Computed values

Task: estimate the r2SCAN result for MgSiPSb (space group I212121) (remark: without LO-TO splitting).
Answer: top zone-centre optical mode 433 cm⁻¹

Q: What does PET-MAD-S 1.6 (machine-learned potential) give for ordered In0.5Al0.25Ga0.25Se (space group I-42m, no. 121) (remark: without LO-TO splitting)?
A: The top zone-centre optical mode is 391 cm⁻¹.

Q: What does r2SCAN give for PtLaGe2As (space group I4mm, no. 107) (remark: without LO-TO splitting)?
A: The top zone-centre optical mode is 219 cm⁻¹.

Q: What does MACE-MPA-0+D3(BJ) (machine-learned potential) give for Ca2SrBr6 (space group P-62m) (remark: without LO-TO splitting)?
A: The top zone-centre optical mode is 182 cm⁻¹.

Task: estimate the r2SCAN result for InFe2Mn (space group Fm-3m, no. 225) (remark: not the ground state; doubtful; without LO-TO splitting).
Answer: top zone-centre optical mode 188 cm⁻¹

Task: estimate the SevenNet-l3i5 (machine-learned potential) result for PdFe3B2 (space group Fmm2, no. 42) (remark: without LO-TO splitting).
Answer: top zone-centre optical mode 470 cm⁻¹

Q: What does r2SCAN give for Cu2CaSiTe4 (space group I-42m, no. 121) (remark: without LO-TO splitting)?
A: The top zone-centre optical mode is 353 cm⁻¹.

Q: What does PBEsol give for ordered Sr0.5Ca0.5Cl (space group R-3m, no. 166) (remark: without LO-TO splitting)?
A: The top zone-centre optical mode is 222 cm⁻¹.

Q: What does PBEsol give for GaCuSeTe (space group I2_12_12_1, no. 24) (remark: without LO-TO splitting)?
A: The top zone-centre optical mode is 221 cm⁻¹.

Q: What does SevenNet-0 (machine-learned potential) give for CoAsTe (space group Pmn2_1, no. 31) (remark: without LO-TO splitting)?
A: The top zone-centre optical mode is 228 cm⁻¹.

Task: estimate the PBEsol result for Ca3CdO4 (space group Pmmm) (remark: without LO-TO splitting).
Answer: top zone-centre optical mode 454 cm⁻¹

Q: What does PBEsol give for CrBaF6 (space group R-3m, no. 166) (at 12 GPa) (remark: without LO-TO splitting)?
A: The top zone-centre optical mode is 666 cm⁻¹.

Task: estimate the PBEsol result for BaCsP (space group P4/nmm, no. 129) (remark: without LO-TO splitting).
Answer: top zone-centre optical mode 202 cm⁻¹

Q: What does PBEsol give for Al3Fe5 (space group Im-3m, no. 229) (remark: without LO-TO splitting)?
A: The top zone-centre optical mode is 429 cm⁻¹.

Task: estimate the HSE06 result for Hg3SbI3 (space group Pm, no. 6) (remark: without LO-TO splitting).
Answer: top zone-centre optical mode 179 cm⁻¹

Task: estimate the SevenNet-0 (machine-learned potential) result for HfTi5CN5 (space group P3m1, no. 156) (remark: without LO-TO splitting).
Answer: top zone-centre optical mode 611 cm⁻¹

Task: estimate the r2SCAN+D3(BJ)-ATM result for Ga2MgSiN4 (space group I-42m, no. 121) (remark: without LO-TO splitting).
Answer: top zone-centre optical mode 814 cm⁻¹

Q: What does r2SCAN give for MoHf5 (space group Cmmm, no. 65) (on the lattice of Ta5Mo) (remark: without LO-TO splitting)?
A: The top zone-centre optical mode is 216 cm⁻¹.

Q: What does PBEsol give for Na2LiTlI4 (space group Cmmm) (-0.5% biaxial strain in the (010) plane) (remark: without LO-TO splitting)?
A: The top zone-centre optical mode is 207 cm⁻¹.

Task: estimate the PBEsol result for AlNi2Ti (space group Fm-3m, no. 225) (remark: without LO-TO splitting).
Answer: top zone-centre optical mode 328 cm⁻¹

Q: What does PBEsol give for VTi3Zr2O2 (space group Imm2, no. 44) (-3.6% uniaxial strain along [010]) (remark: without LO-TO splitting)?
A: The top zone-centre optical mode is 565 cm⁻¹.

Q: What does HSE12s give for RuNbGe (space group P-6m2, no. 187) (remark: without LO-TO splitting)?
A: The top zone-centre optical mode is 276 cm⁻¹.

Q: What does r2SCAN+D3(BJ) give for ordered HgTeSe1.5S0.5 (space group Cm, no. 8) (-0.75% biaxial strain in the (001) plane) (remark: without LO-TO splitting)?
A: The top zone-centre optical mode is 305 cm⁻¹.

Task: estimate the PBEsol result for hexagonal diamond Si (space group P63/mmc) (-1% biaxial strain in the (11-20) plane) (remark: without LO-TO splitting).
Answer: top zone-centre optical mode 511 cm⁻¹
In experiments on unstrained Si (4-layer polytype, P63/mmc), the highest zone-centre phonon is 516 cm⁻¹ (powder, Raman at room temperature).